Computed values

## cubic Cs2MgVF6 (space group Fm-3m, No. 225)
DFT-r2SCAN results
V/N: 15.1 Å^3/atom

## rhombohedral Na4NiOF4 (space group R3m, No. 160)
r²SCAN+U results
ΔHf: -2.55 eV atom⁻¹

## VPSe3 (space group R-3)
HSE06+D3 results
V/N: 21.0 Å^3/atom

## tetragonal CuCl2 (space group I-42d, No. 122)
DFT-r2SCAN results
site magnetic moment (max.): 0.53 μB
saturation magnetisation μ_0M_s: 0.00 T
energy of the lowest non-ferromagnetic order relative to the ferromagnetic state: -23.1 meV per magnetic atom
measured: CuCl2 (monoclinic layered, C2/m): ordered moment = 0.5 μB (for Cu, 2 K, neutron powder diffraction)

## rutile-type MnF2
r²SCAN+U results
site magnetic moment (max.): 4.26 μB
saturation magnetisation μ_0M_s: 0.00 T
energy of the lowest non-ferromagnetic order relative to the ferromagnetic state: -18.3 meV per magnetic atom
measured: ordered moment = 5.12 μB (for Mn, neutron powder diffraction)

## orthorhombic HfCo2PH (space group Cmcm, No. 63)
DFT-r2SCAN results
bulk modulus: 227 GPa

## tetragonal FeIrSbO6 (space group P-421m, No. 113)
DFT-r2SCAN results
V/N: 10.9 Å^3/atom

## cubic NaSrFe2O6 (space group Fm-3m, No. 225)
DFT-r2SCAN results
site magnetic moment (max.): 2.94 μB
saturation magnetisation μ_0M_s: 0.85 T
magnitude of the spin polarisation of the Fermi-level density of states: 47 %
energy of the lowest non-ferromagnetic order relative to the ferromagnetic state: 55 meV per magnetic atom

## trigonal Cs2TeBr6 (space group P-3m1, No. 164)
DD-RSH-CAM with spin-orbit coupling results
calculated band-gap energy: 3.31 eV
measured: Cs2TeBr6 (Fm-3m): optical gap = 2.68 eV (powder, UV-visible absorption)

## rhombohedral KCd4P3 (space group R-3m, No. 166)
r²SCAN+rVV10 results
volumetric mass density: 5.02 g/cc
ΔE vs. competing phases: -32 meV per atom
atomization energy per atom: 2.40 eV atom⁻¹

## tetragonal Th3PaO8 (space group P4/mmm, No. 123)
DFT-r2SCAN results
remark: the magnetic order is undecided
site magnetic moment (max.): 0.76 μB
saturation magnetisation μ_0M_s: 0.07 T
magnitude of the spin polarisation of the Fermi-level density of states: 100 %
energy of the lowest non-ferromagnetic order relative to the ferromagnetic state: 0.0 meV per magnetic atom

## Th2CH3 (space group P-3m1)
DFT-r2SCAN results
bulk modulus: 132 GPa

## KAgPtF6 (space group P3m1)
DFT-r2SCAN results
V/N: 13.7 Å^3/atom

## tetragonal CaCu2P2 (space group I4/mmm, No. 139)
r²SCAN+rVV10 results
net magnetic moment μ: 0.00 μ_B/atom

## Fe5O5(OH)3 (space group Cm)
DFT-r2SCAN results
V/N: 9.5 Å^3/atom

## orthorhombic NiOsB (space group Pnma, No. 62)
DFT-r2SCAN results
ΔHf: -0.08 eV atom⁻¹

## BaMg2Sb2 (space group P-3m1)
diffusion Monte Carlo on cohesion (with LDA's fixed nodes, against r²SCAN) results
cohesive energy correction ΔE_coh from diffusion quantum Monte Carlo: -0.10 eV atom⁻¹

## CsCr2F6 (space group I41/amd)
r²SCAN+U results
net magnetic moment μ: 0.78 μ_B/atom

## cubic Na2AuAs (space group F-43m, No. 216)
DFT-r2SCAN results
ΔHf: -0.38 eV atom⁻¹

## tetragonal TlAlSe2 (space group I4/mcm, No. 140)
r²SCAN+rVV10 results
V/N: 25.9 Å^3/atom

## CaFeO2 (space group I41/amd)
r²SCAN+U results
remark: the magnetic order is undecided
site magnetic moment (max.): 3.40 μB
saturation magnetisation μ_0M_s: 0.97 T
energy of the lowest non-ferromagnetic order relative to the ferromagnetic state: 0.0 meV per magnetic atom

## hexagonal TaNiP (space group P-62m, No. 189)
DFT-PBE results
net magnetic moment μ: 0.00 μ_B/atom

## cubic KRhSn (space group P213, No. 198)
DFT-r2SCAN results
net magnetic moment μ: 0.00 μ_B/atom

## α-PbO (space group P4/nmm)
r²SCAN+rVV10 results
volumetric mass density: 9.34 g/cc
ΔE vs. competing phases: -197 meV per atom
atomization energy per atom: 4.25 eV atom⁻¹
measured: density = 9350 kg/m³ (red, 298 K), cohesive energy = 3.4214 eV per atom (red, 0 K)